Calculated properties

Q: What does PBEsol give for a thin (100)-oriented layer of BaAu₃Ge (with a thickness of about 12 Å, orientation given in the ordered crystal's own axes)?
A: The density of states within about 0.2 eV of the Fermi level is 0.419 states/eV per atom.

Q: What does PBEsol give for ordered Sr₀.₅Ca₀.₅O [I4₁/amd]?
A: The elastic constant C44 is 62.94 GPa, the Poisson's ratio (Hill average) is 0.232, the longitudinal speed of sound in a polycrystal is 6.675 km/s, the transverse speed of sound in a polycrystal is 3.942 km/s and the elastic Debye temperature is 523.7 K.

Task: estimate the WC result for the (010) surface of PbSnS2 [Pmmn] (5.8 Å film).
Answer: ionization potential 4.3 eV

Q: What does r²SCAN+D4 give for the (100) surface of In2GaTe2Se [I4mm] (6.3 Å film)?
A: The density of states within about 0.2 eV of the Fermi level is 0.253 states/eV per atom.

Q: What does PBEsol give for the (110) surface of MnFeS3 [P21/m] (11.2 Å film) (remark: doubtful)?
A: The density of states within about 0.2 eV of the Fermi level is 0.696 states/eV per atom, the spin polarisation near the Fermi level is 1.31 % and the largest spin moment on one atom is 2.828 μB.

Q: What does vdW-DF-cx give for Ba₆Mg₆AsP₅H₆ [P31m] (remark: doubtful: it includes the strain energy of another functional's geometry)?
A: The energy of mixing from BaMgAsH and BaMgPH in the P3m1 structure is 0.435 meV/atom.

Q: What does r²SCAN give for a Sn-on-Ni substitution in Cu3Au-type Ni₃In (substituted fraction x = 1/24)?
A: The density of states within about 0.4 eV of the Fermi level is 0.801 states/eV per atom, the spin polarisation near the Fermi level is -31.40 % and the largest spin moment on one atom is 0.435 μB.

Q: What does AM05 give for trirutile NiTa₂O₆?
A: The largest spin moment on one atom is 1.540 μB.
When NiTa2O6 (P42/mnm) is measured, the ordered moment is 1.93 μB (for Ni, at 2 K, by neutron diffraction, on a powder).

Task: estimate the PBEsol result for a neutral Zr vacancy (8-fold site) in Zr5Sn3C [P63/mcm] (36-atom cell) (remark: doubtful: the average over energy may be far from the value at the Fermi level itself, and can even change the other way).
Answer: density of states within about 0.4 eV of the Fermi level 0.561 states/eV per atom

Q: What does PBEsol give for CaMnRuSi₂ [I4̄m2]?
A: The transverse speed of sound in a polycrystal is 3.533 km/s and the elastic Debye temperature is 463.1 K.

Q: What does BEEF-vdW give for a (101̄1)-oriented surface of Ti₆NO [P3̄1c] (t_film = 8.0 Å)?
A: The density of states within about 0.2 eV of the Fermi level is 1.042 states/eV per atom.

Task: estimate the AM05 result for ScAl₂B₃N₆ [Cm].
Answer: calculated widest gap near the Fermi level 3.015 eV and calculated gap between filled and empty levels 3.015 eV